Compound  Symmetry  System  Theory  Result  experiment
CrCd16Sn15As24P8  P1, No. 1  -  r2SCAN+rVV10  average volume per atom 27.0 Å³ per atom  -
Zr2PtSi2  Immm, No. 71  -  r2SCAN  density 8.51 g/cm^3; energy relative to competing phases 34 meV atom⁻¹; cohesive energy of the solid 6.37 eV atom⁻¹; electronic DOS g(EF) 0.48 per eV per atom  -
Co  Fm-3m  no spin  r2SCAN  average volume per atom 9.9 Å³ per atom  Co (Fm-3m): volume = 11.13 Å³/atom (291 K, diffraction)
Y3Bi2Te  Immm, No. 71  -  r2SCAN+rVV10  elongation of the equilibrium morphology 1.01; equilibrium crystal shape (ECS) flatness 1.005; area fraction of the dominant facet family in the Wulff shape 65 %; surface energy weighted by Wulff facet area fractions 0.66 J m⁻²; E_form (5 nm NP) -1.122 eV atom⁻¹; sphericity of the Wulff shape 0.81  -
inverse spinel diiron nickel tetraoxide  Imma, No. 74  -  r2SCANh  computed minimum direct band gap 2.38 eV; density 5.43 g/cm^3; energy relative to competing phases -36 meV atom⁻¹  NiFe2O4 (spinel, Fd-3m): density = 5.38 g/cm³ (X-ray density)
Ca2PdZn  R3m, No. 160  (0001)-oriented surface  r2SCAN+rVV10  surface energy σ 0.38 J m⁻²  -
ZrOs2  P63/mmc  -  r2SCAN  net magnetization 0.00 μB/atom  -
InSb2Se  P4/mmm, No. 123  (110)-oriented surface  r2SCAN+rVV10  surface energy σ 0.39 J m⁻²  -
ZrTiInN  P-3m1, No. 164  -  r2SCAN  bulk modulus B 143 GPa  -
MgPt2Si  Cmcm, No. 63  -  r2SCAN  density 11.93 g/cm^3; energy relative to competing phases 13 meV atom⁻¹; cohesive energy of the solid 5.26 eV atom⁻¹; electronic DOS g(EF) 0.22 per eV per atom  -
ordered Hg0.25Cd0.75S  P-43m, No. 215  -  r2SCAN+rVV10  elongation of the equilibrium morphology 1; equilibrium crystal shape (ECS) flatness 1; area fraction of the dominant facet family in the Wulff shape 71 %; surface energy weighted by Wulff facet area fractions 0.531 J m⁻²; E_form (5 nm NP) -0.534 eV atom⁻¹; sphericity of the Wulff shape 0.94  -
ScGeSe3  Cmc21, No. 36  (010)-oriented surface  r2SCAN+D4  surface energy σ 0.12 J m⁻²  -
LiMn3O6  I41/amd  -  r2SCAN  formation energy per atom -2.09 eV atom⁻¹  -
MgHf3N4  I4/mmm, No. 139  -  r2SCAN+rVV10  formation energy per atom -1.89 eV atom⁻¹  -
ScTi2N3  P-3m1, No. 164  -  PBEsol  net magnetization 0.00 μB/atom  -
V16Se15Cl  Fmm2, No. 42  -  r2SCAN  net magnetization 0.00 μB/atom  -